First-principles data

We ran hybrid DFT (HSE06) on the (110) tetragonal ordered Mg₀.₇₅Zn₀.₂₅O surface (space group P4/mmm, No. 123) (10.7 Å slab) and found that its computed smallest direct gap is 4.369 eV.
When the (100) surface of HfO2 (space group P42/nmc) (10.8 Å film) is calculated with HSE06@PBE, the computed smallest direct gap is 5.647 eV. In the lab, bulk HfO2 (phase not stated) shows a smallest direct gap of 5.9 eV.
When In2CS (space group R3m) is calculated with PBE0, the computed smallest direct gap is 0.880 eV.
When a thin (110)-oriented layer of ZnLiN (film thickness ~10 Å) is calculated with DFT (PBEsol), the computed smallest direct gap is 0.689 eV.
When the (0001) rhombohedral InScO₃ surface (space group R3̄, No. 148) (19.4 Å slab) is calculated with DFT (LDA), the computed smallest direct gap is 2.711 eV.
When the (111) surface of Na2PtH6 (space group Fm-3m) (12.5 Å film) is calculated with DFT (r2SCAN), the computed smallest direct gap is 4.282 eV.
When the (100) orthorhombic Cu₂GeTe₃ surface (space group Imm2, No. 44) (4.3 Å slab) is calculated with DFT (r2SCAN), the computed smallest direct gap is 0.571 eV.
When TiO2 (space group Pnma) is calculated with B3LYP, the computed smallest direct gap is 5.023 eV. In the lab, TiO2 (anatase, I41/amd) shows a smallest direct gap of 3.98 eV (experiment quoted from earlier work).